sodium lithium silver sulfide Na$_6$LiAgS$_4$ (space group C2/m, monoclinic), +1% (010) biaxial strain
functional: DFT-PBEsol
calculated smallest direct gap: 2.498 eV

ordered InSe$_{0.75}$S$_{0.25}$ (space group P3m1, trigonal), +1% uniaxial strain parallel to [1$\bar{1}$00]
functional: r2SCAN+D4
calculated smallest direct gap: 0.741 eV

yttrium indium nitride YIn$_2$N$_3$ (space group Immm, orthorhombic), +1.6% (001) biaxial strain
functional: HSE06@PBE
calculated smallest direct gap: 1.278 eV

In4Al2P3Sb3 (space group Cm), -1.5% biaxial strain in the (001) plane
functional: DFT-HSE06
calculated smallest direct gap: 0.851 eV

lead aluminum zirconium oxide PbAl$_2$ZrO$_6$ (space group I$\bar{4}$2m, tetragonal)
functional: DFT-PBEsol
calculated smallest direct gap: 2.857 eV

monoclinic hafnia (space group P2$_1$/c, monoclinic), +1.6% uniaxial strain parallel to [010]
functional: DFT-PBE
calculated smallest direct gap: 4.122 eV
experimental value: unstrained HfO2 (monoclinic, P21/c): smallest direct gap = 5.61 eV (powder, 300 K, diffuse reflectance)

HTaO$_3$ (space group R$\bar{3}$, rhombohedral)
functional: DFT-PBEsol
calculated smallest direct gap: 3.019 eV

yttrium scandium indium nitride YScInN$_3$ (space group P3m1, trigonal), -2% uniaxial strain parallel to [0001]
functional: GW (G₀W₀@PBE)
calculated smallest direct gap: 2.949 eV

hafnium orthosilicate (space group Cmmm, orthorhombic), under 3 GPa pressure
functional: HSE06@PBE
calculated smallest direct gap: 3.802 eV

CdI2-type silicon disulfide
functional: optB88-vdW
calculated smallest direct gap: 2.054 eV

CsRb3Se6 (space group Cm), -4.5% biaxial strain in the (001) plane
functional: DFT (LDA)
calculated smallest direct gap: 0.736 eV

cubic RbPbBr3 (space group Pm-3m)
functional: WC
calculated smallest direct gap: 1.443 eV

barium gallium zirconium oxide BaGa$_2$ZrO$_6$ (space group R32, rhombohedral)
functional: DFT-PBE
calculated smallest direct gap: 2.655 eV

rock salt lead(II) telluride (space group Fm$\bar{3}$m, cubic), under 3 GPa pressure
functional: GW (G₀W₀@PBE)
calculated smallest direct gap: 0.754 eV
experimental value: PbTe (rocksalt, Fm-3m) at ambient pressure: smallest direct gap = 0.32 eV (300 K)

AlNO$_4$ (space group P3$_1$21, trigonal)
functional: PW91
calculated smallest direct gap: 5.876 eV

ecandrewsite (zinc metatitanate)
functional: HSEsol
calculated smallest direct gap: 4.751 eV
experimental value: band gap = 3.1 eV

thortveitite-type indium germanate, -0.5% uniaxial strain parallel to [001]
functional: HSE06@PBE
calculated smallest direct gap: 3.777 eV
experimental value: unstrained In2Ge2O7 (C2/m): band gap = 4.43 eV

LiNiO$_6$Cl (space group P312, trigonal), under biaxial strain of +2% in the (11$\bar{2}$0) plane, other dimensions fixed
functional: DFT-PBE
calculated smallest direct gap: 1.190 eV

In3AlO6 (space group R3), -3.6% biaxial strain in the (0001) plane
functional: DFT-r2SCAN
calculated smallest direct gap: 2.732 eV

scandium aluminate (space group I4/mcm, tetragonal), under 8 GPa pressure
functional: WC
calculated smallest direct gap: 2.666 eV

lead bismuth niobium oxide Pb$_2$BiNbO$_6$ (space group Pmm2, orthorhombic)
functional: SCAN
calculated smallest direct gap: 1.771 eV

ordered Ba$_{0.5}$Ca$_{0.5}$SnO$_3$ (space group Fm$\bar{3}$m, cubic)
functional: HSE06@PBE
calculated smallest direct gap: 2.492 eV

1T-SnSe2 (space group P-3m1), -2% uniaxial strain along [1-100]
functional: HSE06@PBE
calculated smallest direct gap: 1.665 eV
experimental value: unstrained SnSe2 (P-3m1): smallest direct gap = 1.62 eV (optical measurement)

CdZnS2 (space group P-4m2)
functional: HSE06@PBE
calculated smallest direct gap: 2.516 eV

cubic YOF (space group F-43m)
functional: DFT-PBEsol
calculated smallest direct gap: 5.878 eV
experimental value: YOF (R-3m): band gap = 7.2 eV (powder)

CuAu-I ordered GaInAs2 (space group P-4m2), +1% biaxial strain in the (001) plane, other dimensions held
functional: r2SCAN0
calculated smallest direct gap: 1.459 eV
experimental value: Ga0.5In0.5As (alloy, F-43m): band gap = 0.72 eV (polycrystal, 300 K, direct, n = 5e16 to 2.5e18 cm-3, photoconductivity)

tantalum vanadium oxide Ta$_3$VO$_{10}$ (space group Pm, monoclinic)
functional: AM05
calculated smallest direct gap: 1.644 eV

ordered PbZr$_{0.5}$Ti$_{0.5}$O$_3$ (space group P4mm, tetragonal)
functional: DFT-r2SCAN
calculated smallest direct gap: 3.304 eV

ordered Rb$_{0.5}$Na$_{0.5}$HO (space group Pm, monoclinic), under biaxial strain of +3% in the (001) plane, other dimensions fixed
functional: DFT-PBE
calculated smallest direct gap: 2.488 eV

Al$_2$Ge$_2$O$_5$ (space group P$\bar{3}$m1, trigonal), keeping the Sc$_2$Ge$_2$O$_5$ lattice
functional: DFT-r2SCAN
calculated smallest direct gap: 1.140 eV

ordered Sn$_{0.25}$Ge$_{0.5625}$Si$_{0.1875}$ (space group Cm, monoclinic), -3% (100) biaxial strain
functional: DFT-HSE06
calculated smallest direct gap: 0.290 eV

matlockite-type BaFCl, under 0.5 GPa pressure
functional: HSE06@PBE
calculated smallest direct gap: 6.854 eV